First-principles data

Compound  Space group  System  Method  Remark  Result  observed
ZrTi3O8  #65  neutral vacancy on the Ti sublattice (V_{Ti}) (site 2 of 2), 24-atom cell  PBE  doubtful: the moment doesn't fit the electron count, so bands are partly filled on this k-mesh  calculated max. energy gap near EF 1.436 eV; calculated gap between the highest occupied and lowest unoccupied levels 0.000 eV  -
Ge2PBr  -  2D slab, under +2% of biaxial strain in its plane  PBE  -  calculated max. energy gap near EF 1.071 eV; calculated gap between the highest occupied and lowest unoccupied levels 1.071 eV  -
Sr3P4  #9  Si atom occupying a P lattice site (Si_{P}) (8-fold site), 1 in 16  PBE0  -  calculated max. energy gap near EF 1.387 eV; calculated gap between the highest occupied and lowest unoccupied levels 1.387 eV; total spin moment per cell 1 μB; maximum local spin moment 0.128 μB  -
4H-ZnS  P63mc  neutral S vacancy (site 1 of 2), 32-atom cell  HSE06  -  calculated max. energy gap near EF 2.505 eV; calculated gap between the highest occupied and lowest unoccupied levels 2.505 eV  undoped ZnS (4H, P63mc): band gap = 3.85 eV
In2AlP2As  #44  -  LDA  -  calculated max. energy gap near EF 0.809 eV; calculated gap between the highest occupied and lowest unoccupied levels 0.809 eV  -
yttria (Y2O3)  #167  -  HSE06@PBE  -  calculated max. energy gap near EF 6.105 eV; calculated gap between the highest occupied and lowest unoccupied levels 6.105 eV  Y2O3 (Ia-3): band gap = 5.6 eV (approximate)
YSc5In2N8  R3m  -  r2SCAN  -  calculated max. energy gap near EF 1.014 eV; calculated gap between the highest occupied and lowest unoccupied levels 1.014 eV  -
Ga2Al4As3Sb3  #8  Se atom occupying a Sb lattice site (Se_{Sb}) (site 1 of 3), 16.7% Se  PBEsol  -  calculated max. energy gap near EF 0.362 eV; calculated gap between the highest occupied and lowest unoccupied levels 0.000 eV  -
Ga2AlN3  #186  -  HSE03  -  calculated max. energy gap near EF 3.372 eV; calculated gap between the highest occupied and lowest unoccupied levels 3.372 eV  Ga2AlN3 (alloy, P63mc): band gap = 4.09 eV (film, photoluminescence peak)
Li3N  P6/mmm  Se substituting for N, under +1% of biaxial strain in the (0001) plane, 1 in 8  PBE+D3  -  calculated max. energy gap near EF 0.800 eV; calculated gap between the highest occupied and lowest unoccupied levels 0.000 eV  undoped Li3N (P6/mmm): band gap = 2.2 eV (300 K)
indium(III) phosphide (InP)  #119  Sn atom occupying an In lattice site (Sn_{In}), under +2% of biaxial strain in the (001) plane, 1 in 16  PBE  -  calculated max. energy gap near EF 0.356 eV; calculated gap between the highest occupied and lowest unoccupied levels 0.000 eV  undoped InP (zinc blende, F-43m): band gap = 1.34 eV (300 K)
Bi2FeAlO6  #146  -  mBJ  not the ground state  calculated max. energy gap near EF 2.256 eV; calculated gap between the highest occupied and lowest unoccupied levels 2.256 eV  -
2H-WS2  P63/mmc  neutral S interstitial, 24-atom cell  HSE06  -  calculated max. energy gap near EF 1.389 eV; calculated gap between the highest occupied and lowest unoccupied levels 1.389 eV  undoped WS2 (2H, P63/mmc): band gap = 1.35 eV (single crystal, 300 K, indirect, optical absorption)
Sc2AlN3  #71  under -1.5% of biaxial strain in the (001) plane ({110} on the underlying cubic axes)  r2SCAN  -  calculated max. energy gap near EF 0.768 eV; calculated gap between the highest occupied and lowest unoccupied levels 0.768 eV  -
InAlPSb  #160  -  PBE+D3(BJ)  -  calculated max. energy gap near EF 0.248 eV; calculated gap between the highest occupied and lowest unoccupied levels 0.248 eV  -
copper chromium disulfide (CuCrS2)  #160  neutral vacancy on the Cu sublattice (V_{Cu}), 28-atom cell  LDA  doubtful  calculated max. energy gap near EF 0.316 eV  CuCrS2 (R3m): band gap = 0.83 eV (nanostructure, UV-vis-NIR absorption)